Calculations on BaCu4Se3 in Cmcm, No. 63 ((100) biaxial strain, ε = +3%) with SevenNet-0 (machine-learned potential) yield a volume of 21.1 Å³ per atom.

Calculations on GeIn4STe6 in P-3m1, No. 164 ((0001) biaxial strain, ε = -1%) with rev-vdW-DF2 yield a volume of 29.1 Å³ per atom.

Calculations on MoN in P63/mmc (-1.5% biaxial strain in the (11-20) plane) with DFT-PBEsol yield a volume of 9.6 Å³ per atom. As measured, unstrained MoN (P63mc) has a volume of 10.01 Å³/atom (diffraction).

Calculations on LuNbSe4 in C2/c, No. 15 ((001) biaxial strain, ε = +0.5%) with DFT-PBEsol yield a volume of 23.4 Å³ per atom.

With DFT-r2SCAN, we obtain for Ag2LuMg in P4/mmm, No. 123 a volume of 20.2 Å³ per atom.

With DFT-PBEsol, we obtain for Cr4HfIn3 in P4/mmm, No. 123 a volume of 16.7 Å³ per atom.

With rev-vdW-DF2, we obtain for Pd2S3 in R-3m, No. 166 (4.5 GPa) a volume of 16.2 Å³ per atom.

Calculations on AlCaInNi2 in I-4m2, No. 119 with BEEF-vdW yield a volume of 19.0 Å³ per atom.